Simulation summary

HgTe (space group P3221) was studied in MACE-MPA-0 (machine-learned potential) (remark: without LO-TO splitting), where its highest Γ-point phonon frequency equals 166 cm-1. Experiment gives HgTe (zinc blende, F-43m) a highest zone-centre phonon of 116 cm⁻¹ (film, 1.5 K, resonant Raman scattering).
TaNbS5 (space group Pmn21, No. 31) was studied in SevenNet-l3i5 (machine-learned potential) (remark: doubtful: it relaxed to a cell whose proportions differ from the given one's by over 8%; without LO-TO splitting), where its highest Γ-point phonon frequency equals 559 cm-1.
Within PBE, PtCuAl3 (space group P3m1, No. 156) ((0001) plane strained biaxially by +2%, remaining dimensions unchanged) (remark: without LO-TO splitting) is found to have a highest Γ-point phonon frequency of 351 cm-1.
rock-salt SnTe (space group Fm-3m) (-2% biaxial strain in the (001) plane) was studied in MACE-MPA-0 (machine-learned potential) (remark: without LO-TO splitting), where its highest Γ-point phonon frequency equals 54 cm-1. Experimentally, unstrained SnTe (rock salt, Fm-3m) has a zone-centre TO phonon of 3.2 meV (4 K).
Within PBEsol, Ge3S2Se (space group I4/mmm) (remark: without LO-TO splitting) is found to have a highest Γ-point phonon frequency of 194 cm-1.
Within WC, VFe2Al (space group Fm-3m) (remark: without LO-TO splitting) is found to have a highest Γ-point phonon frequency of 397 cm-1.
Within MACE-MPA-0 (machine-learned potential), Ba3SnTi2O9 (space group P4/mmm) (remark: without LO-TO splitting) is found to have a highest Γ-point phonon frequency of 653 cm-1.
Within PBEsol, AlPO4 (aluminium orthophosphate) (space group I-4, No. 82) (remark: without LO-TO splitting) is found to have a highest Γ-point phonon frequency of 1093 cm-1.
α-germanium(II) telluride (space group R3m, No. 160) (+0.8% biaxial strain parallel to (0001)) was studied in PBE (remark: without LO-TO splitting), where its highest Γ-point phonon frequency equals 133 cm-1. Measurements on unstrained GeTe (rhombohedral, R3m) find a highest zone-centre phonon of 140 cm⁻¹ (A1 mode, Raman).
Within PBEsol, In2GaP3 (space group Imm2, No. 44) (remark: without LO-TO splitting) is found to have a highest Γ-point phonon frequency of 361 cm-1.
Within PET-OMAD-S (machine-learned potential), ZnTiO3 (zinc metatitanate) (space group Pm-3m, No. 221) (P = 8 GPa) (remark: without LO-TO splitting) is found to have a highest Γ-point phonon frequency of 686 cm-1.
Sb7As (space group R3m, No. 160) was studied in MACE-MPA-0 (machine-learned potential) (remark: without LO-TO splitting), where its highest Γ-point phonon frequency equals 173 cm-1.
Within PET-OMAD-S (machine-learned potential), GeSc2SeTe3 (space group Imm2, No. 44) (remark: without LO-TO splitting) is found to have a highest Γ-point phonon frequency of 232 cm-1.
AlHf2NbO8 (space group Cmm2, No. 35) was studied in PET-OMat-S (machine-learned potential) (remark: without LO-TO splitting), where its highest Γ-point phonon frequency equals 793 cm-1.
Within MACE-MPA-0 (machine-learned potential), Al2PN (space group P-4m2) (remark: without LO-TO splitting) is found to have a highest Γ-point phonon frequency of 532 cm-1.
IrO2 (space group P42/mnm) was studied in MACE-MPA-0 (machine-learned potential) (remark: without LO-TO splitting), where its highest Γ-point phonon frequency equals 661 cm-1. Experimentally, IrO2 (P42/mnm) has a highest zone-centre phonon of 752 cm⁻¹ (rutile, A1g, highest of Raman-active modes only, Raman scattering).
SrHfSb2Se2 (space group P4mm, No. 99) was studied in PBE (remark: without LO-TO splitting), where its highest Γ-point phonon frequency equals 176 cm-1.
Within PET-OMAD-S (machine-learned potential), TaNbP2 (space group P-6) (remark: without LO-TO splitting) is found to have a highest Γ-point phonon frequency of 420 cm-1.
Pb2NCl (space group R-3m, No. 166) was studied in LDA (remark: without LO-TO splitting), where its highest Γ-point phonon frequency equals 358 cm-1.
Within PBEsol, K3AgCr2O8 (space group P-3m1) (remark: without LO-TO splitting) is found to have a highest Γ-point phonon frequency of 980 cm-1.
Within MACE-MPA-0 (machine-learned potential), Y2Ti2O3S3 (space group P-4m2, No. 115) (remark: without LO-TO splitting) is found to have a highest Γ-point phonon frequency of 524 cm-1.
Within PBE, wurtzite aluminium antimonide (+1% biaxial strain parallel to (10-10)) (remark: without LO-TO splitting) is found to have a highest Γ-point phonon frequency of 305 cm-1. Experiment gives unstrained AlSb (F-43m) a highest zone-centre phonon of 319 cm⁻¹ (infrared reststrahlen reflectivity).
β-tin elemental silicon (space group I41/amd, No. 141) (uniaxial strain ε = +4.5% along [110]) was studied in PBEsol (remark: without LO-TO splitting), where its highest Γ-point phonon frequency equals 312 cm-1. As measured, unstrained Si (Fd-3m) has a highest zone-centre phonon of 520 cm⁻¹ (Raman scattering).
Within PBE, NiSi2 (nickel disilicide) (space group Fm-3m, No. 225) (remark: without LO-TO splitting) is found to have a highest Γ-point phonon frequency of 314 cm-1.